Computed values

When IrRhCo2 [R-3m] (sheared by +1.5% between the [0001] and [1-100] axes) is calculated with vdW-DF2, the calculated VBM–CBM gap is 0.00 eV.

We ran HSE06@PBE on WMoS2Se2 [Cm] (under uniaxial strain of +1.6% in the [010] direction) and found that its calculated VBM–CBM gap is 1.19 eV. In experiments on WMoS2Se2 (alloy, P63/mmc), the optical gap is 1.74 eV (nanostructure, UV-Vis absorbance).

We ran HSE06@PBE on SrAgOF [P4/nmm] (at 8 gigapascals) and found that its calculated VBM–CBM gap is 1.77 eV.

When SnGeO4 [Cmmm] is calculated with mBJ, the calculated VBM–CBM gap is 2.48 eV.

We ran DFT-r2SCAN on Ru2PtNi [P4/mmm] (at the lattice parameters of Fe2PtNi) and found that its calculated VBM–CBM gap is 0.00 eV.

We ran DFT-PBEsol on HfZrNbN3 [P3m1] (under uniaxial strain of +3% in the [0001] direction) and found that its calculated VBM–CBM gap is 0.00 eV.

When BiTeI [P63mc] is calculated with DFT (LDA), the calculated VBM–CBM gap is 1.12 eV. Measurements on BiTeI (P3m1) find an optical gap of 0.39 eV (295 K, absorption).

When HgGa2S4 [Aem2] is calculated with DFT-PBEsol, the calculated VBM–CBM gap is 1.02 eV. As measured, HgGa2S4 (I-4) has a band gap of 2.84 eV (single crystal, photoelectric measurements).